Computed values

Q: What does PET-OMAD-S (machine-learned potential) give for hexagonal V3GaC2 [P63/mmc, hexagonal]?
A: The GH is 121.0 GPa, the VRH Young's modulus is 299.9 GPa, the C11 is 338.7 GPa, the C12 is 96.71 GPa, the C13 is 136.8 GPa and the C33 is 310.5 GPa.

Q: What does GGA-PBEsol give for rhombohedral YWN3 [R3c, rhombohedral] (at 10 GPa)?
A: The static dielectric constant κ is 81.3.

Task: estimate the GGA-PBEsol result for BeHg2Zn2Te5 [R3m].
Answer: GH 19.54 GPa, VRH Young's modulus 51.52 GPa, C11 73.38 GPa, C12 31.82 GPa, C13 31.01 GPa and C33 93.31 GPa

Q: What does BLYP give for tetragonal TiCuAg [I4mm, tetragonal] (remark: doubtful: it includes the strain energy of another functional's geometry)?
A: The formation energy per atom is 0.04 eV per atom.

Task: estimate the r²SCAN result for tetragonal Mn4Fe3Ni [P4/mmm, tetragonal] (remark: doubtful: the cells may be in different spin or electronic states, so their differences needn't come from the stated change).
Answer: average DOS within approximately ±0.2 eV of the Fermi level 0.589 states/eV per atom and spin polarization ratio near the Fermi energy 27.53 %

Task: estimate the r²SCAN result for tetragonal SrMgScPt2 [I-4m2, tetragonal].
Answer: ρ 8.125 g/cm³, average nearest-neighbor distance 2.835 Å, cell length a 4.339 Å, c-axis lattice parameter 11.88 Å and ⟨d⟩ from the Sc site to its 4 NNs 2.705 Å

Task: estimate the r²SCAN result for monoclinic AgZnInSe3 [Cm, monoclinic].
Answer: maximum zone-centre phonon frequency ω_max of the modelled cell 229.1 cm-1

Q: What does MACE-MPA-0 (machine-learned potential) give for tetragonal Ge4AsP3 [I4mm, tetragonal] (at 6 GPa)?
A: The V/N is 18.1 Å3/atom.

Task: estimate the PET-OMat-S (machine-learned potential) result for triclinic MgCdSn2P2As2 [P1, triclinic] (+3% uniaxial strain along [100]).
Answer: minimum optical phonon frequency ω_min at the Γ point (imaginary modes negative) 58.57 cm-1

Task: estimate the GGA-PBEsol result for hexagonal Y3NiLi2Al3 [P-62m, hexagonal].
Answer: incompressibility 58 GPa

Q: What does r²SCAN give for cubic Ti2VW [Fm-3m, cubic]?
A: The calculated VBM–CBM gap is 0.00 eV.

Task: estimate the r2SCAN+D3(BJ)-ATM result for trigonal Cs2PdF6 [P-3m1, trigonal] (remark: without LO-TO splitting).
Answer: ω_max(Γ) 577 cm-1

Task: estimate the HSE03 result for tetragonal LaIr2B2N [I4/mmm, tetragonal] (+1.6% uniaxial strain along [001]).
Answer: V/N 12.7 Å3/atom

Q: What does HSE give for LaAu2Pb2 [I4/mmm]?
A: The V/N is 26.7 Å3/atom.

Q: What does Stillinger-Weber (force field) give for monoclinic CdHgZn2S4 [Cm, monoclinic]?
A: The minimum optical phonon frequency ω_min at the Γ point (imaginary modes negative) is 71.86 cm-1.

Q: What does HSE give for V3FeO6 [R3] (remark: doubtful)?
A: The calculated VBM–CBM gap is 1.63 eV.

Q: What does GGA-PBEsol give for tetragonal YLuPSbO8 [I-4m2, tetragonal] (remark: doubtful: two programs disagree under PBEsol)?
A: The linear birefringence (e-ray index minus o-ray index) is 0.124.

Task: estimate the r²SCAN result for Al6P5As [P-4m2].
Answer: electron band mass 0.32 m0

Task: estimate the MACE-MPA-0 (machine-learned potential) result for SrCa2MgO4 [Cmmm].
Answer: V/N 13.8 Å3/atom

Q: What does LDA give for monoclinic ZnC2N2S2 [C2/m, monoclinic]?
A: The incompressibility is 28 GPa.

Experiment gives YZn2 (Imma) a formation enthalpy of -143.8 kJ/mol, or -0.4968 eV/atom (powder, 298 K, zinc vapour pressure by dew point).
Task: estimate the r²SCAN result for orthorhombic YZn2 [Imma, orthorhombic].
Answer: formation energy per atom -0.46 eV per atom

Q: What does GGA-PBEsol give for tetragonal NaLi3Se2 [P-4m2, tetragonal]?
A: The formation energy per atom is -1.16 eV per atom.

Q: What does HISS give for monoclinic LiLa2NbO6 [P21/c, monoclinic]?
A: The calculated lowest direct band-gap energy E_dir is 5.926 eV.

Task: estimate the HSE03 result for monoclinic SnGe [Cm, monoclinic].
Answer: average DOS within approximately ±0.2 eV of the Fermi level 0.056 states/eV per atom